B2 cesium chloride, at 6 GPa by PET-OMAD-S (machine-learned potential) => mean atomic volume 28 Å3/atom [measured: CsCl (Pm-3m) at ambient pressure: volume = 34.84 Å³/atom (diffraction)]